Computed values

With r2SCAN+D4, we obtain for P2S8 (C2/c) an energy of formation of -0.06 eV/atom. Calculations on Mn<sub>4</sub>FeAu (P4/mmm) with DFT-r2SCAN yield an energy of formation of -0.11 eV/atom. Calculations on Sr2CoO3Br (P21/m) with r2SCAN+U+rVV10 yield an energy of formation of -2.34 eV/atom. With r2SCAN+U, we obtain for VO2(M1) (P21/c) a bulk modulus of 213 GPa. When VO2 (P21/c) is measured, the bulk modulus is 194 GPa (monoclinic M1, single crystal, 300 K, single-crystal XRD equation of state). Calculations on Cs2NiSb2 (I4/mmm) with DFT-r2SCAN yield a volume of 45.0 Å³/atom. With DFT-r2SCAN, we obtain for UCo2B2 (I4/mmm) (no spin) a shear modulus of 120 GPa and a Young's modulus of 301 GPa. Calculations on MnCo<sub>2</sub>Pt<sub>2</sub> (C2/m) with DFT-r2SCAN yield a net moment of 1.69 μB/atom. With r2SCAN+rVV10, we obtain for Cs<sub>2</sub>Rb<sub>2</sub>BiH (Cmc2<sub>1</sub>) a net moment of 0.00 μB/atom. Calculations on ZrVP (Pnma) with DFT-PBE yield a volume of 15.3 Å³/atom. In the lab, it shows a volume of 15.39 Å³/atom (diffraction). Calculations on Hf<sub>2</sub>V<sub>2</sub>C<sub>3</sub> (C2/m) with DFT-r2SCAN yield a net moment of 0.00 μB/atom. With r2SCAN+rVV10, we obtain for Cs3SbBr6 (R-3) a volume of 43.0 Å³/atom. With r2SCAN+U, we obtain for LiMg<sub>2</sub>FeO<sub>4</sub> (I4/mmm) an energy of formation of -2.50 eV/atom. With DFT-HSE06, we obtain for TlSnI3 (Imma) a calculated least direct gap of 1.20 eV. With vdW-DF3-opt2, we obtain for BiIrS (Pca2<sub>1</sub>) a density of 12.09 g/cm³ and an energy above competing phases of 19 meV/atom. Experiment gives BiIrS (pyrite type, P213) a density of 12.41 g/cm³ (298 K, ordered, X-ray density). Calculations on MnTaO4 (P2/c) with DFT-PBE yield a volume of 11.2 Å³/atom. With DFT-PBE, we obtain for W<sub>2</sub>MnB<sub>2</sub> (P4/mbm) an energy of formation of -0.42 eV/atom.